K2ScSi4O10F (I4/m): calculated and measured properties

### Volume
| source | value | notes |
|---|---|---|
| DFT-r2SCAN | 14.29 Å³/atom | calculated |
| measured | 14.24 Å³/atom | diffraction |